Crystal  Symmetry  Theory  Result  measured
CaB$_{5}$O$_{7}$F$_{3}$  Cmc2$_{1}$  r²SCAN  band gap pressure coefficient 106 meV/GPa; computed slope of E$_{g}$ versus the natural logarithm of volume -4.87 eV; computed volume deformation potential of the minimum direct band gap -4.87 eV; inverse volume compressibility 45.9 GPa  -
Cs$_{3}$Ti$_{2}$Cl$_{9}$ (cesium titanium chloride)  P6$_{3}$/mmc  r2SCAN+U+rVV10  band gap pressure coefficient -18.1 meV/GPa; computed slope of E$_{g}$ versus the natural logarithm of volume 0.30 eV; computed volume deformation potential of the minimum direct band gap 0.25 eV; logarithmic volume derivative of the magnetic moment 0.07; inverse volume compressibility 16.4 GPa  -
C6H6NO6PZn  P21/m  r2SCAN+rVV10  band gap pressure coefficient -79.9 meV/GPa; computed slope of E$_{g}$ versus the natural logarithm of volume 1.93 eV; computed volume deformation potential of the minimum direct band gap 1.58 eV; inverse volume compressibility 24.1 GPa  -
CsGdCdTe$_{3}$ (cesium gadolinium cadmium telluride)  Cmcm  r2SCAN+rVV10  band gap pressure coefficient 4.1 meV/GPa; computed slope of E$_{g}$ versus the natural logarithm of volume -0.08 eV; computed volume deformation potential of the minimum direct band gap -0.30 eV; logarithmic volume derivative of the magnetic moment 0.01; inverse volume compressibility 20.2 GPa  -
CrPSe$_{3}$  P2$_{1}$/m  r2SCAN+rVV10  band gap pressure coefficient 4.1 meV/GPa; computed slope of E$_{g}$ versus the natural logarithm of volume -0.11 eV; computed volume deformation potential of the minimum direct band gap -0.81 eV; logarithmic volume derivative of the magnetic moment 0.17; inverse volume compressibility 27.6 GPa  -
C$_{7}$H$_{14}$BiNO$_{2}$S$_{2}$  P2$_{1}$  r2SCAN+rVV10  band gap pressure coefficient -103 meV/GPa; computed slope of E$_{g}$ versus the natural logarithm of volume 1.36 eV; computed volume deformation potential of the minimum direct band gap 1.11 eV; inverse volume compressibility 13.2 GPa  -
ZnCaSi$_{2}$N$_{4}$  I$\bar{4}$  r²SCAN  band gap pressure coefficient 42.3 meV/GPa; computed slope of E$_{g}$ versus the natural logarithm of volume -6.72 eV; computed volume deformation potential of the minimum direct band gap -6.67 eV; inverse volume compressibility 159 GPa  -
Co$_{4}$B$_{6}$O$_{13}$  I$\bar{4}$3m  r2SCAN+U  band gap pressure coefficient -8.5 meV/GPa; computed slope of E$_{g}$ versus the natural logarithm of volume 1.68 eV; computed volume deformation potential of the minimum direct band gap 1.45 eV; logarithmic volume derivative of the magnetic moment 0.09; inverse volume compressibility 197 GPa  -
MnLaSbO  P4/nmm  r²SCAN  band gap pressure coefficient -9.6 meV/GPa; computed slope of E$_{g}$ versus the natural logarithm of volume 0.61 eV; computed volume deformation potential of the minimum direct band gap 0.91 eV; logarithmic volume derivative of the magnetic moment 0.28; inverse volume compressibility 63.4 GPa  -
(NH$_{4}$)$_{2}$C$_{8}$O$_{4}$F$_{4}$  C2/m  r2SCAN+rVV10  band gap pressure coefficient -145 meV/GPa; computed slope of E$_{g}$ versus the natural logarithm of volume 3.64 eV; computed volume deformation potential of the minimum direct band gap 1.00 eV; inverse volume compressibility 25.2 GPa  -
CrBiTeO$_{6}$  P$\bar{3}$1c  r2SCAN+U  band gap pressure coefficient 13.5 meV/GPa; computed slope of E$_{g}$ versus the natural logarithm of volume -1.98 eV; computed volume deformation potential of the minimum direct band gap -2.12 eV; logarithmic volume derivative of the magnetic moment 0.12; inverse volume compressibility 147 GPa  -
cesium copper trichloride  C2/m  r2SCAN+rVV10  band gap pressure coefficient -42.5 meV/GPa; computed slope of E$_{g}$ versus the natural logarithm of volume 0.86 eV; computed volume deformation potential of the minimum direct band gap 0.73 eV; logarithmic volume derivative of the magnetic moment 0.03; inverse volume compressibility 20.3 GPa  CsCuCl3 (distorted hexagonal perovskite, P6522): bulk modulus = 17 GPa (300 K, synchrotron powder XRD in diamond anvil cell)
AlFeCu$_{2}$Sr$_{2}$O$_{7}$  Ima2  r2SCAN+U  band gap pressure coefficient 10.6 meV/GPa; computed slope of E$_{g}$ versus the natural logarithm of volume -1.28 eV; computed volume deformation potential of the minimum direct band gap -1.24 eV; logarithmic volume derivative of the magnetic moment 0.08; inverse volume compressibility 121 GPa  -
RbZn$_{2}$HP$_{2}$O$_{8}$  P$\bar{1}$  r²SCAN  band gap pressure coefficient 56.2 meV/GPa; computed slope of E$_{g}$ versus the natural logarithm of volume -2.36 eV; computed volume deformation potential of the minimum direct band gap -2.40 eV; inverse volume compressibility 42.0 GPa  -
ZnBa$_{2}$TeO$_{6}$  R$\bar{3}$m  r²SCAN  band gap pressure coefficient 60.6 meV/GPa; computed slope of E$_{g}$ versus the natural logarithm of volume -7.06 eV; computed volume deformation potential of the minimum direct band gap -6.91 eV; inverse volume compressibility 117 GPa  bulk modulus = 108 GPa (12-layer polytype, powder, synchrotron X-ray diffraction in a diamond anvil cell with neon)
C20H20CoN2O8  P-1  r2SCAN+rVV10  band gap pressure coefficient -34.2 meV/GPa; computed slope of E$_{g}$ versus the natural logarithm of volume 0.70 eV; computed volume deformation potential of the minimum direct band gap 0.66 eV; logarithmic volume derivative of the magnetic moment -0.05; inverse volume compressibility 20.5 GPa  -
La$_{3}$NS$_{3}$  Pnma  r²SCAN  band gap pressure coefficient -113 meV/GPa; computed slope of E$_{g}$ versus the natural logarithm of volume 5.61 eV; computed volume deformation potential of the minimum direct band gap 4.01 eV; inverse volume compressibility 49.7 GPa  -
Cs$_{2}$LiMnO$_{4}$ (cesium lithium manganese oxide)  Cmc2$_{1}$  r2SCAN+U  band gap pressure coefficient 5.8 meV/GPa; computed slope of E$_{g}$ versus the natural logarithm of volume -0.19 eV; computed volume deformation potential of the minimum direct band gap 0.09 eV; logarithmic volume derivative of the magnetic moment 0.05; inverse volume compressibility 32.5 GPa  -
double perovskite GdSr$_{2}$SbO$_{6}$  -  r²SCAN  band gap pressure coefficient 50.8 meV/GPa; computed slope of E$_{g}$ versus the natural logarithm of volume -7.20 eV; computed volume deformation potential of the minimum direct band gap -9.49 eV; logarithmic volume derivative of the magnetic moment 0.02; inverse volume compressibility 142 GPa  -
Ba2InOsO6  Fm-3m  r²SCAN  band gap pressure coefficient -6.3 meV/GPa; computed slope of E$_{g}$ versus the natural logarithm of volume 1.01 eV; computed volume deformation potential of the minimum direct band gap 0.74 eV; logarithmic volume derivative of the magnetic moment 0.12; inverse volume compressibility 161 GPa  -
cubic Rb2AgIrCl6  Fm-3m, cubic  r2SCAN+rVV10  band gap pressure coefficient 16.2 meV/GPa; computed slope of E$_{g}$ versus the natural logarithm of volume -0.66 eV; computed volume deformation potential of the minimum direct band gap -0.66 eV; inverse volume compressibility 40.6 GPa  -
Ni2VO3(PO4)  Cm  r2SCAN+U  band gap pressure coefficient -14.6 meV/GPa; computed slope of E$_{g}$ versus the natural logarithm of volume 1.96 eV; computed volume deformation potential of the minimum direct band gap 1.89 eV; logarithmic volume derivative of the magnetic moment 0.05; inverse volume compressibility 134 GPa  -
CuFeF$_{6}$ (copper iron fluoride)  R$\bar{3}$  r2SCAN+U  band gap pressure coefficient 35.6 meV/GPa; computed slope of E$_{g}$ versus the natural logarithm of volume -1.02 eV; computed volume deformation potential of the minimum direct band gap 0.11 eV; logarithmic volume derivative of the magnetic moment -0.09; inverse volume compressibility 28.7 GPa  -
Ta$_{2}$SiTe$_{4}$  P2$_{1}$/c  r2SCAN+rVV10  band gap pressure coefficient -16.9 meV/GPa; computed slope of E$_{g}$ versus the natural logarithm of volume 0.52 eV; computed volume deformation potential of the minimum direct band gap -0.35 eV; inverse volume compressibility 30.8 GPa  -